Simulation summary

formula, symmetry, system, measured, functional, remark, result
Sc2MoO6, "P4_2/mnm, no. 136", copper interstitial, -, "the study of a defect (r²SCAN, against HSE06's band edges, with one trapped carrier's self-interaction removed)", -, "defect formation energy at mid-gap under the most favorable growth conditions 0.03 eV; Cu_i formation energy (EF at midgap, elemental Cu reference) 0.03 eV"
Ba2CaMoO6, "I4/m, no. 87", -, Ba2CaMoO6 (Fm-3m): volume 14.71 Å³/atom (diffraction), r²SCAN+rVV10, -, volume 14.6 Å³/atom
LiScHf4Zr15O39, "P1, no. 1", -, -, r2SCAN meta-GGA, -, calculated density 6.49 g/cm3; E_compound − E_competing phases 37 meV/atom; atomisation energy per atom 7.44 eV/atom
RaCd30SeS30, R-3, -, -, r²SCANh, -, volume 20.7 Å³/atom
Sr3Mg2RuO3, "P4/nmm, no. 129", -, -, r2SCAN meta-GGA, -, calculated band gap Eg 0.00 eV
Mg2CdBe2Te5, P21, -, -, HSE06 hybrid DFT, -, calculated band gap Eg 3.12 eV
Mg4SnAs4, "P-43m, no. 215", -, -, r²SCAN+rVV10, -, incompressibility 50 GPa
Mn5O8, C2/m, (100) surface, -, r2SCAN meta-GGA, -, E_surf 0.84 J/m²
FeCo5Al4 (110) surface, "P4/mmm, no. 123", -, -, r2SCAN meta-GGA, "on (110), O next to Al and Co, H to Co", DFT-r2SCAN energy of side-by-side H2O dissociation products -1.44 eV
Ir4Si9, "I4/m, no. 87", -, -, r2SCAN meta-GGA, -, formation enthalpy -0.48 eV/atom
Sr12PdSn5O24, P-1, -, -, r²SCANh, -, total magnetic moment per atom 0.00 Bohr magnetons per atom
AgIn10Se16, "P-4m2, no. 115", without spin polarization, -, r²SCAN+rVV10, -, calculated density 5.88 g/cm3; atomisation energy per atom 3.31 eV/atom; density of states at the Fermi energy 0.529 per eV per atom
IrCu, "P6_3/mmc, no. 194", -, -, r2SCAN meta-GGA, -, total magnetic moment per atom 0.00 Bohr magnetons per atom
Hf2ON2, Ibca, -, -, HSE06 hybrid DFT, -, calculated minimum direct band gap 3.27 eV; calculated band gap in the presence of spin-orbit coupling 3.08 eV
VWMn2Si8, "Pmmm, no. 47", -, -, r2SCAN meta-GGA, -, rigidity modulus 168 GPa; Young's modulus 394 GPa
SmPtAl, Pnma, (101) surface, -, r2SCAN meta-GGA, -, E_surf 1.20 J/m²